Simulation summary

| Compound | Symmetry | Case | observed | Functional | Remark | Result |
|---|---|---|---|---|---|---|
| monoclinic MgNb₂O₆ (magnesium niobate) | P2/c | - | - | revPBE | - | CBM effective mass 4.37 m₀ |
| CdCl2 | I-42d | - | CdCl2 (R-3m): density 4.05 g/cm³ (given as relative density) | PBE | - | volumetric mass density 2.947 g cm⁻³; average nearest-neighbor distance 2.510 Å; lattice parameter along the a axis 6.043 Å; c-axis length 11.32 Å; average Cd-site bond length (4 nearest neighbors) 2.510 Å |
| CaHgOS | P63mc | -1.6% biaxial strain in the (0001) plane | - | LDA | - | volume 18.6 Å³/atom |
| Pb2ZrSnO6 | P4mm | - | - | r²SCAN | - | CBM effective mass 0.38 m₀ |
| monoclinic ordered Mg₀.₂₅Cd₀.₅Hg₀.₂₅Te | Pm | -0.75% [010] uniaxial strain | - | HSE06@PBE | - | calculated band gap 1.41 eV |
| TiNiSi2 | P4/mmm | +2.4% uniaxial strain along [001] | - | LDA | - | D(E) averaged from about 0.2 eV below to about 0.2 eV above E_F 0.491 states/eV per atom; average Fermi velocity 4.183 10⁵ m/s; E_strain 4.605 meV per atom; uniaxial normal stress (compression negative) 5.060 GPa |
| cubic PtCu₃ | Pm-3m | P = 2.5 GPa | - | revPBE | - | volume 13.0 Å³/atom |
| SrPbZr2O6 | Pmm2 | - | - | PBEsol | doubtful | CBM effective mass 1.27 m₀ |
| hexagonal PbHgSeTe | P6₃mc | (0001)-plane biaxial strain: +0.8% | - | PBE+D3(BJ) | - | volume 35.5 Å³/atom |
| trigonal ordered Cd₀.₅Zn₀.₅Te | P3m1 | - | - | PBE | - | calculated lowest direct bandgap 0.606 eV |
| tetragonal ScCrGa₂ | P4/mmm | - | - | MACE-MPA-0 (machine-learned potential) | not the ground state | modulus of rigidity (Hill average) 40.35 GPa; Young's modulus (Voigt–Reuss–Hill average) 102.7 GPa; isotropic Poisson ratio (VRH) 0.272; polycrystalline P-wave velocity 4.667 km s⁻¹; S-wave velocity of the polycrystalline material 2.611 km s⁻¹; Debye temperature from elastic constants 339.3 K |
| orthorhombic TiTaAl₂ | Pmmm | - | - | r2SCAN+rVV10 | - | D(E) averaged from about 0.2 eV below to about 0.2 eV above E_F 0.555 states/eV per atom; average Fermi velocity 4.662 10⁵ m/s |
| Si7C3 | R3m | - | - | MEAM (force field) | doubtful: it relaxed to a cell whose proportions differ from the given one's by over 8% | bulk modulus K 127 GPa |
| cubic SnSe₂ (tin(IV) selenide) | Fd-3m | - | SnSe2 (P-3m1): volume 25.64 Å³/atom (diffraction) | PBEsol | - | volume 26.4 Å³/atom |
| trigonal HfPtSSe₃ | P3m1 | - | - | PBE+D3(BJ) | - | volume 22.0 Å³/atom |
| rhombohedral MnSe (manganese(II) selenide) | R-3m | (0001)-plane biaxial strain: +0.75% | unstrained MnSe (NaCl type, Fm-3m): band gap 2.5 eV | PBEsol | - | calculated band gap 0.42 eV |